First-principles data

When a neutral B self-interstitial in orthorhombic OsPuB4 [Cmmm] (supercell size: 24 atoms, reference: pure elements) is calculated with r2SCAN (remark: not the ground state; doubtful: it includes the strain energy of another functional's geometry), the energy of formation is 3.41 eV.
When monoclinic Al3GaW3Ge2 [C2] is calculated with r2SCAN, the shortest nearest-neighbor distance is 2.588 Å.
We ran r2SCAN on a neutral Sb-on-Sn antisite defect (6-fold site) in triclinic Sn2Ni3Sb2 [P1] (supercell size: 35 atoms, reference: pure elements) and found that its energy of formation is 0.22 eV.
When Pb substituting for Ag (site 2 of 4) in Ag7Cu2 [P-3m1] (1 in 28) is calculated with HSE06 (remark: doubtful: it includes the strain energy of another functional's geometry), the substitution energy E_sub is 0.35 eV.
When tetragonal NiPdPt2Fe6 [P4mm] is calculated with SOGGA, the DOS near E_F (about ±0.4 eV) is 0.927 states/eV per atom, the spin polarization near E_F is -37.48 % and the largest single-site spin moment (m_max) is 2.875 μ_B.
We ran r2SCAN on Sn on the Ti site (site 2 of 4) in tetragonal TiZrN2 [P4mm] (doped with 12.5% tin) and found that its lattice parameter a is 3.159 Å, its unit cell dimension c is 17.93 Å, its doped-site bond distance d_avg, averaged over the 6 nearest neighbours is 2.272 Å and its lattice volume change on a per-atom basis is 2.340 %.
When AlTi2C MAX phase is calculated with optB88-vdW, the DOS near E_F (about ±0.4 eV) is 0.418 states/eV per atom.
We ran rVV10 on triclinic AgP2F12 [P-1] and found that its Voigt–Reuss–Hill shear modulus is 7.95 GPa, its VRH Young's modulus is 20.97 GPa and its ν_VRH is 0.320.
We ran HSE06 on Sn on the P site in tetragonal Ag5PO4Se [P4/nmm] (1-in-4 replacement) (remark: doubtful: it includes the strain energy of another functional's geometry) and found that its substitution energy E_sub is 6.68 eV.
When Ru8Si9Ge3 [C2] is calculated with PBEsol (remark: doubtful: the cell and its end members may not have kept one structure), the mixing energy relative to Ru2Ge3 and Ru2Si3 in the P-4c2 structure is 18.39 meV/atom.
When the (100) facet of orthorhombic GaPdMg [Pnma] (11.6 Å thin film) is calculated with HSE06 (remark: doubtful: it includes the strain energy of another functional's geometry), the surface energy σ is 1.16 J m-2.
When monoclinic SnSrS2 [P2_1/m] is calculated with PBEsol, the directionally averaged hole effective mass (harmonic mean) is 0.181 m₀, the Voigt–Reuss–Hill shear modulus is 24.35 GPa, the VRH Young's modulus is 62.18 GPa, the ν_VRH is 0.277 and the longitudinal sound speed in the polycrystalline material is 4.242 km s⁻¹.
We ran PET-OMAD-S (machine-learned potential) on tetragonal PtRh5 [P4/mmm] and found that its average volume per atom is 13.7 Å³ per atom.
We ran mBEEF on Na on the Hf site in monoclinic HfGeO4 [C2/c] (1-in-4 replacement) and found that its total spin magnetic moment of the cell is 3 μ_B and its largest single-site spin moment (m_max) is 0.603 μ_B.
When Ca2AgO6At [R3] is calculated with HSE06, the calculated maximum bandgap in the neighbourhood of the Fermi energy is 3.024 eV and the calculated energy gap between occupied and unoccupied states is 0.445 eV.
When a neutral Te self-interstitial in orthorhombic Pb2SeTe [Pmm2] (32-atom supercell) is calculated with r2SCAN, the calculated maximum bandgap in the neighbourhood of the Fermi energy is 0.434 eV and the calculated energy gap between occupied and unoccupied states is 0.434 eV. As measured, undoped PbSe0.5Te0.5 (alloy, Fm-3m) has a band gap of 0.3 eV (300 K, optical gap).
We ran HSE06 on the (001) facet of monoclinic Ti4C2O [C2/m] (4.6 Å thin film) and found that its DOS near E_F (about ±0.2 eV) is 0.253 states/eV per atom.
We ran PBEsol on a slab cut parallel to the (110) plane of NbO (~10 Å thick) and found that its work function is 3.17 eV.
We ran LDA on W2Cr4GeSi [P4/mmm] and found that its DOS near E_F (about ±0.4 eV) is 1.082 states/eV per atom, its spin polarization near E_F is -8.47 % and its largest single-site spin moment (m_max) is 0.532 μ_B.
When tetragonal AuZr2Ge2 [P4/mbm] is calculated with HSE06, the DOS near E_F (about ±0.2 eV) is 0.290 states/eV per atom.
We ran r2SCANh on a neutral Cl self-interstitial in monoclinic BiCuTlCl6 [C2] (27-atom supercell) and found that its calculated maximum bandgap in the neighbourhood of the Fermi energy is 2.258 eV, its total spin magnetic moment of the cell is 2 μ_B and its largest single-site spin moment (m_max) is 0.618 μ_B.
When MgCdZnSe3 [P3m1] is calculated with PBEsol, the ΔH_f is -0.80 eV atom⁻¹.
When Ge on the Ga site (site 1 of 2) in tetragonal Ga2ZnIr4Fe [P4/mmm] (1-in-8 replacement) is calculated with PBEsol, the substitution energy E_sub is 0.53 eV.
When the (110) facet of orthorhombic CdBa2P2 [Cmc2_1] (12.9 Å thin film) is calculated with PET-MAD-S 1.6 (machine-learned potential), the surface energy σ is 0.85 J m-2.
We ran MACE-MPA-0 (machine-learned potential) on orthorhombic Al2Ni3 [Fdd2] and found that its ΔH_f is -0.52 eV atom⁻¹.
We ran PBEsol on the (100) facet of monoclinic CrSrBaO4 [P2_1/m] (11.1 Å thin film) and found that its ionization energy is 2.75 eV.
When a neutral vacancy on the Mo sublattice in cubic Cr2Mo [Fd-3m] (Mo-rich case, periodic cell with 24 atoms) is calculated with optB86b-vdW, the energy of formation is 3.45 eV.
When trigonal AgCo [P-3m1] is calculated with EAM (force field), the bulk modulus B_0 is 133 GPa.
When YNi2Ga [P63/mmc] is calculated with PBEsol, the average volume per atom is 15.9 Å³ per atom.
We ran PBEsol+DMFT on Pb on the Ni site (site 2 of 2) in trilayer nickelate Ni3La4O8 (1-in-6 replacement) and found that its largest persistent d-electron local moment in the paramagnet is 0.754 μ_B and its highest instantaneous on-site magnetic moment of the d electrons is 1.056 μ_B.
We ran optB88-vdW on orthorhombic Cu5Pt7 [Pmm2] and found that its DOS near E_F (about ±0.4 eV) is 0.761 states/eV per atom.
We ran PBEsol on monoclinic BiMnCa2O6 [C2/m] (remark: not the ground state) and found that its average volume per atom is 12.3 Å³ per atom.